Simulation summary

Compound  Space group  Case  Method  Remark  Result  measured
B3N2P  Cm  (010) surface, 8.0 Å film  DFT-PBE  -  mean distance to the nearest neighbour 1.483 Å; distance between the film's outermost nuclei 7.467 Å; shortest distance between two atoms 1.287 Å  -
RuNi2AgAl4  P4/mmm  Cu on the Ag site, substitution level 1/4  DFT (LDA)  -  lattice constant a 4.142 Å; lattice constant c 5.884 Å; mean distance from the doped site to its 8 nearest neighbours 2.505 Å; change in volume per atom -1.377 %  -
CoTiO3 (cobalt metatitanate)  R-3  (0001) surface, 18.4-Å-thick slab  DFT-PBEsol  -  magnetic moment 0.60 μB/atom  -
Sn2S3Se  Cm  freestanding sheet, number of layers: 2  r2SCAN+D3(BJ)  -  electron effective mass 0.36 m_e  -
Ni2SiGe  Pmc21  (010) surface, 16.9-Å-thick slab  DFT-PBE  doubtful: it includes the strain energy of another functional's geometry  surface energy 2.07 J/m2  -
anti-Ruddlesden–Popper Ca4Bi2O  -  -  DFT-PBEsol  -  lattice constant a 4.695 Å; lattice constant c 16.35 Å  a = 4.719 Å
Ag (elemental silver)  R-3m  (11-20) surface, 5.7-Å-thick slab  LDA (VWN)  doubtful: it includes the strain energy of another functional's geometry  surface energy 1.37 J/m2  Ag (Fm-3m): mean surface energy 1.14 J/m²
TaNb3As4O20  Pm  -  DFT-PBE  -  volume 16.3 Å³/atom  -
NbMoSe2Te2  P-6m2  Sb substituting for Nb, 1 in 4  DFT (r2SCAN)  doubtful: it includes the strain energy of another functional's geometry  substitution energy 3.47 eV  -
K2PdCl4 (potassium palladium(II) chloride)  P4/mmm  neutral K vacancy, 28-atom simulation cell  optB86b-vdW  -  net spin moment of the cell 0.999 μB; largest spin moment on one atom 0.134 μB  -
ZrTiO4  Pc  (010) surface, 14.9 Å film  DFT-PBE  -  electron affinity 4.27 eV  -
GaAl2As2Sb  P3m1  neutral antisite Al on the Sb sublattice, 24-atom simulation cell  DFT (r2SCAN)  -  mean outward shift of the defect site's first shell of neighbours -0.041 Å; largest shift of a host atom 0.103 Å  -
MoGeSi  Cmmm  -  MACE-MPA-0 (machine-learned potential)  -  volume 14.6 Å³/atom  -
rutile zinc difluoride  -  (001) surface, 7.8-Å-thick slab  DFT (LDA)  -  electron affinity 3.56 eV  -
arsenopyrite iron sulfarsenide  -  (001) surface, 8.0-Å-thick slab  DFT-PBE  doubtful  work function 4.86 eV  -
Hf6ZrTiN8  Fm-3m  -  DFT-PBE  -  density 11.95 g/cm³; mean distance to the nearest neighbour 2.238 Å; lattice constant a 9.024 Å; mean distance from Zr to its 6 nearest neighbours 2.304 Å; mean distance from Ti to its 6 nearest neighbours 2.208 Å  -
Ca (calcium)  -  (110)-oriented slab, around 10 angstroms thick, outermost calcium swapped out for lanthanum  DFT-PBEsol  -  mean distance to the nearest neighbour 3.750 Å; height between the outermost atoms 7.473 Å; distance from a replaced site to the nearest atom of the rest of the film 3.737 Å  -
In2B3AlAs6  Cm  -  DFT (LDA)  -  formation energy 0.08 eV/atom  -
PdNiAu2  P4/mmm  -  EAM (force field)  -  volume 14.9 Å³/atom  -
Si3GeO8  C2  B on the Si site (site 1 of 2), substitution level 1/12  DFT (r2SCAN)  -  lattice constant a 6.990 Å; lattice constant b 6.971 Å; lattice constant c 6.840 Å; mean distance from the doped site to its 4 nearest neighbours 1.460 Å; change in volume per atom -3.091 %  -
mullite-type Bi2Al4O9  -  neutral O vacancy (site 3 of 4), supercell size: 30 atoms, reference: pure elements  DFT-PBE  -  formation energy 4.65 eV  -
NiPt  R-3m  (11-20) surface, 8.0-Å-thick slab  DFT-PBEsol  -  magnetic moment 0.57 μB/atom  -
Mo2STe3  P3m1  neutral Mo vacancy (next to 3 S and 3 Te), 24-atom simulation cell  PBEsol0  doubtful: the moment doesn't fit the electron count, so bands are partly filled on this k-mesh  theoretical gap between filled and empty levels 0.000 eV; net spin moment of the cell 1.5 μB; largest spin moment on one atom 0.423 μB  -
Co3PtSi4  R3  Ga substituting for Co, 1 in 12  DFT-PBEsol  doubtful: the average over energy may be far from the value at the Fermi level itself, and can even change the other way  density of states within about 0.4 eV of the Fermi level 0.380 states/eV per atom  -
Bi (bismuth)  -  (11-20)-oriented slab, ~9 Å thick  DFT-PBEsol  doubtful  density of states within about 0.2 eV of the Fermi level 0.283 states/eV per atom  -
Ga2PAs  Pmn21  (100) surface, 3.9 Å film  DFT (r2SCAN)  doubtful: it includes the strain energy of another functional's geometry  surface energy 0.63 J/m2  -
Si3GeSn2  Imm2  -  MACE-MPA-0 (machine-learned potential)  -  shear modulus (Hill average) 24.90 GPa; Young's modulus (Hill average) 66.15 GPa; Poisson's ratio (Hill average) 0.328; Vickers hardness (empirical estimate) 3.761 GPa; longitudinal speed of sound in a polycrystal 4.752 km/s; transverse speed of sound in a polycrystal 2.403 km/s  -
HfTiN2  Pmmn  neutral Hf vacancy, 32-atom cell, from the pure elements  PET-OMAD-S (machine-learned potential)  -  formation energy 3.04 eV  -
HfZrN2  Pmmn  (100) surface, 6.3-Å-thick slab  DFT-PBEsol  -  work function 3.86 eV  -
AgMg3  P63/mmc  (0001) surface, 4.9-Å-thick slab  LDA (VWN)  -  density of states within about 0.2 eV of the Fermi level 0.551 states/eV per atom  -
HfTaS2Te2  P2/m  freestanding sheet, thickness 1 layer  MACE-MPA-0 (machine-learned potential)  doubtful: it includes the strain energy of another functional's geometry  formation energy -0.90 eV/atom  -
CoWP  Pnma  (001) surface, 10.1 Å film  DFT-PBE  -  work function 4.33 eV  -